Calculated properties

| Compound | Symmetry | System | observed | Theory | Remark | Result |
|---|---|---|---|---|---|---|
| Rb1 S1 Te1 Y1 | R3m, rhombohedral | - | - | r2SCAN | - | formation energy from the elements -1.89 eV/atom |
| Ca4 Li2 N1 P1 Se2 | I4/mmm, tetragonal | - | - | r2SCAN+D3(BJ)-ATM | - | electron effective mass m* 0.34 m0 |
| Al2 Fe7 | P-3m1, trigonal | (0001) plane strained biaxially by +3.6%, remaining dimensions unchanged | - | HSE12s | - | electronic density of states near the Fermi level (within about 0.2 eV) 0.405 states/eV per atom; DOS spin polarization near EF -45.43 %; largest single-site spin moment (m_max) 3.403 Bohr magnetons; elastic strain energy 15.05 meV/atom; avg. in-plane stress (+ = tension) 6.774 GPa |
| Na2GaF5 | P4/mmm | - | - | r2SCAN+SOC | - | atomic volume 14.3 A^3/atom |
| As1 Sb3 Se2 Y6 | C2, monoclinic | - | - | r2SCAN | - | average distance between Sb and its 6 nearest neighbours 3.037 Å; average distance between As and its 6 nearest neighbours 2.917 Å |
| L12 PtNi3 | Pm-3m, cubic | biaxially strained by +1.5% in the (001) plane | - | HSE06 | - | atomic volume 12.8 A^3/atom |
| Ag4 Cl5 Li1 | I4/m, tetragonal | - | - | PBEsol | - | formation energy from the elements -0.71 eV/atom |
| Ag1 O1 Se1 Y1 | R-3m, rhombohedral | - | - | evGW0@r2SCAN | - | calculated direct gap Eg,dir 1.695 eV |
| polonium dioxide | Fm-3m, cubic | biaxially strained by +3% in the (001) plane | unstrained PoO2 (Fm-3m): volume 14.93 Å³/atom (diffraction) | HISS+SOC | - | atomic volume 13.8 A^3/atom |
| ScCuS2 | P3m1 | - | band gap 2.05 eV (powder, diffuse reflection spectroscopy) | HSE06 | - | calculated bandgap energy 2.00 eV |
| Mo1 V5 | P-3m1, trigonal | biaxially strained by +2.4% in the (0001) plane | - | OFR2 | doubtful | elastic strain energy 6.140 meV/atom |
| InScO3 | Imma | - | - | MACE-MPA-0 (machine-learned potential) | - | formation energy from the elements -2.59 eV/atom |
| cubic diamond (carbon) | - | shear strain of +2.25% between the [001] and [110] directions | unstrained C (diamond, Fd-3m): highest zone-centre phonon 1331 cm⁻¹ (Raman) | HISS | without LO-TO splitting | maximum zone-center phonon frequency (no LO-TO splitting) 1459 cm-1 |
| Ca4 Nb2 O9 | P63/m, hexagonal | - | - | LDA | - | calculated bandgap energy 3.99 eV |
| C2 Mo1 Y1 | P63/mmc, hexagonal | cell parameters taken from ScMoC2 | - | LDA | - | electronic density of states near the Fermi level (within about 0.2 eV) 0.419 states/eV per atom |
| LuCo3B2 | P6/mmm | - | - | r2SCAN | - | electronic density of states near the Fermi level (within about 0.2 eV) 0.541 states/eV per atom; intraband plasma frequency ωp (isotropic average) 4.367 eV; in-plane Drude plasma frequency 2.279 eV; c-axis Drude plasma frequency 6.843 eV; mean ρ0 × λ over crystal directions 10.91 10⁻¹⁶ Ω m²; (ρλ)_ab 33.12 10⁻¹⁶ Ω m² |